First-principles data

## ordered In<sub>0.5</sub>Ga<sub>0.25</sub>Al<sub>0.25</sub>As<sub>0.75</sub>P<sub>0.25</sub> [Cm, #8]
MN15-L results
calculated E<sub>g</sub>^dir: 1.310 eV

## Rb4AlGa3Si2Ge2 [Imm2], +2.4% uniaxial strain along [001]
r²SCAN results
cell length a: 4.207 Å
lattice parameter b: 23.11 Å
lattice parameter c: 7.495 Å
ρ: 3.552 g/cm^3
average nearest-neighbor distance: 2.892 Å
shortest Rb–neighbor distance in the first coordination shell: 3.774 Å

## Ca<sub>3</sub>BPO<sub>3</sub> [P6<sub>3</sub>/mmc, #194]
DD-r²SCANH results
calculated E<sub>g</sub>^dir: 4.093 eV

## Sn<sub>3</sub>Bi<sub>2</sub>Se<sub>6</sub> [P-31m, #162]
PBEsol results
formation energy: -0.4 eV per atom

## VPd2Au [P4/mmm]
PBEsol results
lowest optical phonon frequency at Γ (imaginary shown as negative): 77.42 1/cm

## AgCu<sub>2</sub>AlO<sub>4</sub> [I-42m, #121]
r²SCAN results
lowest optical phonon frequency at Γ (imaginary shown as negative): 79.39 1/cm

## ZrTi2VN4 [R3m]
PET-OMAD-S (machine-learned potential) results
lowest optical phonon frequency at Γ (imaginary shown as negative): 133.0 1/cm

## MgPt<sub>2</sub>Ga [I4/mmm, #139]
PBEsol results
volume: 15 A^3/atom

## K<sub>2</sub>CaZnF<sub>6</sub> [Fm-3m, #225]
BEEF-vdW results
calculated E<sub>g</sub>^dir: 5.911 eV

## BaPtGa [P-6m2, #187]
LDA results
formation energy: -0.7 eV per atom

## wurtzite BP [P6<sub>3</sub>mc, #186], -3.6% strain applied along the [0001] axis
QSGW results
calculated E<sub>g</sub>^dir: 3.748 eV
experimental value: BP (F-43m): smallest direct gap = 4.25 eV (film, photo- and electroreflectance)

## ordered Mg<sub>0.25</sub>Cd<sub>0.75</sub>S [P-43m, #215], biaxially strained by -0.8% in the (001) plane
r²SCAN results
lowest optical phonon frequency at Γ (imaginary shown as negative): 53.95 1/cm

## Ti<sub>2</sub>SiC [P4/mmm, #123], +0.5% strain applied along the [100] axis
SevenNet-l3i5 (machine-learned potential) results
lowest optical phonon frequency at Γ (imaginary shown as negative): -198.6 1/cm

## Mg4STe3 [Cm]
PET-OMat-S (machine-learned potential) results
lowest optical phonon frequency at Γ (imaginary shown as negative): 40.16 1/cm

## Cs2LiWF6 [Fm-3m]
r²SCAN results
ρ: 5.915 g/cm^3
average nearest-neighbor distance: 2.287 Å
cell length a: 8.621 Å
average of the 6 shortest interatomic distances from the Li site: 2.233 Å

## hexagonal BaBr<sub>2</sub>, -3% strain applied along the [1-100] axis
r²SCAN results
mean transverse strain ε<sub>trans</sub>: 1.186 %